First-principles data

r2SCAN meta-GGA gives B20 CoGe a volume of 12.0 Å³/atom.
RPA@r2SCAN gives TaRuCo2 intermetallic in I4/mmm, tetragonal (remark: doubtful: it includes the strain energy of another functional's geometry) an energy of formation of -0.10 eV/atom.
rVV10 predicts that C12H16Cl2CuN4O8 in P-1, triclinic (remark: doubtful: two programs disagree under rVV10) has a largest spin moment on one atom of 0.581 μB.
r2SCAN meta-GGA predicts that WMo2Si2C5 in P3m1, trigonal has a reflectance at 589 nm of 41.43 %, a refractive index at 589 nm of 2.714, a refractive index at 193 nm of 1.915 and an extinction coefficient at 193 nm of 1.692.
Experimentally, IrO2 (P42/mnm) has a volume of 10.68 Å³/atom (diffraction). DFT (PBEsol) predicts that IrO2 in P42/mnm has a volume of 10.6 Å³/atom.
DFT (PBEsol) gives EuPtAl2 intermetallic in R-3m, rhombohedral a net moment of 1.82 μB/atom.
DFT-LDA predicts that C17H22B10 in P-1, triclinic (at 0.5 GPa) (remark: doubtful) has a mean electron mass of 4.85 m_e.
Measurements on Sb2O3 (phase not stated) find a refractive index of 2.15 (powder, filler pigment). r2SCAN meta-GGA predicts that Sb2O3 in R-3c, rhombohedral has an onset of strong absorption (10 per μm) of 3.260 eV, a reflectance at 589 nm of 19.70 %, a refractive index at 589 nm of 2.596, an extinction coefficient at 589 nm of 0.000, a refractive index at 193 nm of 2.434 and an extinction coefficient at 193 nm of 1.558.
r2SCAN meta-GGA predicts that the titanium scandium nitride Ti6Sc2N in P-3m1, trigonal has a density of 4.185 g/cm³, a mean distance to the nearest neighbour of 2.270 Å, a lattice constant a of 6.125 Å, a lattice constant c of 4.777 Å and a mean distance from the Sc site to its 12 nearest neighbours of 3.041 Å.
SCAN gives NbMoWReSe8 in Pmm2, orthorhombic a density of states within about 0.4 eV of the Fermi level of 0.380 states/eV per atom.
DFT-LDA gives Cs3SF in Pm-3m a bulk modulus of 32 GPa.
OFR2 gives BaRh2Sn in R-3m a density of states within about 0.2 eV of the Fermi level of 0.730 states/eV per atom and a mean Fermi velocity of 4.190 10⁵ m/s.
r2SCAN meta-GGA gives Nb5Ni2 intermetallic in I4/mmm, tetragonal a volume of 15.9 Å³/atom.
r2SCAN meta-GGA gives AlGaSnBi2 intermetallic in P4_2/mmc, tetragonal a density of states within about 0.4 eV of the Fermi level of 0.471 states/eV per atom.
TM gives the titanium selenide Ti3Se4 in C2/m, monoclinic (at 4 GPa) (remark: doubtful) a largest spin moment on one atom of 0.188 μB.
r2SCAN meta-GGA predicts that Sn6Si3C in I-4m2 (at 4 GPa) has a lattice constant a of 4.051 Å, a lattice constant c of 30.12 Å, a density of 5.434 g/cm³, a mean distance to the nearest neighbour of 2.451 Å, a shortest distance from Si to its first shell of neighbours of 2.381 Å and a longest distance from Si to its first shell of neighbours of 2.537 Å.
DFT (PBEsol) predicts that Mg6RhPt5 in Cmmm has an energy of formation of -0.76 eV/atom.
v2-sregTM predicts that Zr8NiRuGa2 in P422 has a calculated band gap of 0.00 eV.
SevenNet-l3i5 (machine-learned potential) gives the uranium tungsten nitride UWN4 in P4/mmm, tetragonal a volume of 11.1 Å³/atom.
When GdNaS2 (R-3m) is measured, the volume is 23.16 Å³/atom (293 K, diffraction). DFT (PBEsol) gives the gadolinium sodium sulfide GdNaS2 in R-3m, rhombohedral a volume of 22.6 Å³/atom.
DFT (PBEsol) predicts that VFeNi4 intermetallic in Cmmm, orthorhombic (remark: doubtful) has a longitudinal speed of sound in a polycrystal of 6.427 km/s, a transverse speed of sound in a polycrystal of 3.479 km/s and an elastic Debye temperature of 525.1 K.
DFT-LDA predicts that ordered W0.5Mo0.5Se2 in Amm2, orthorhombic (remark: doubtful: it includes the strain energy of another functional's geometry) has an energy relative to the P-6m2 order with 0% unlike pairs of -0.992 meV/atom.
r2SCAN meta-GGA predicts that Ge2HgS2Te in P-3m1, trigonal (at 4.5 GPa) has a density of states within about 0.2 eV of the Fermi level of 0.177 states/eV per atom.
rVV10 predicts that monoclinic benzene (C6H6) (at 3 GPa) has a mean electron mass of 1.09 m_e.
WC predicts that FeCoIn in P3m1 (remark: doubtful: it includes the strain energy of another functional's geometry) has an energy of formation of 0.21 eV/atom.
HSE06 hybrid DFT predicts that PuF3 in P63/mmc (+2.4% uniaxial strain along [11-20], other dimensions held) has a calculated band gap of 3.72 eV.
evGW@r2SCAN predicts that KInP2S7 in C2, monoclinic (at 0.5 GPa) has a calculated smallest direct gap of 4.164 eV.
v2-sregTM gives Co5Ni in Cmmm (+0.8% uniaxial strain along [100]) a density of states within about 0.2 eV of the Fermi level of 1.038 states/eV per atom, a spin polarisation near the Fermi level of -73.22 % and a largest spin moment on one atom of 1.786 μB.
DFT (PBEsol) predicts that LiCd2GaTe4 in I-4 has a hole mass (harmonic mean over directions) of 0.258 m_e, a shear modulus (Hill average) of 13.56 GPa, a Young's modulus (Hill average) of 36.01 GPa, an elastic constant C11 of 47.06 GPa and an elastic constant C12 of 30.10 GPa.
In the lab, unstrained Na2FeC5N6H4O3 (Pnnm) shows an optical gap of 2.45 eV (single crystal, along a, 100 K, polarized absorption). DSH predicts that Na2FeC5N6H4O3 in Pnnm (-2% biaxial strain in the (001) plane) has a calculated smallest direct gap of 6.063 eV.
AM05 gives Na2SiMoN4 in I-4, tetragonal (+3% biaxial strain in the (001) plane) (remark: doubtful) a hole mass (harmonic mean over directions) of 1.695 m_e.
HSE06 hybrid DFT predicts that TaIr2Co intermetallic in Ama2, orthorhombic has an energy of formation of -0.46 eV/atom.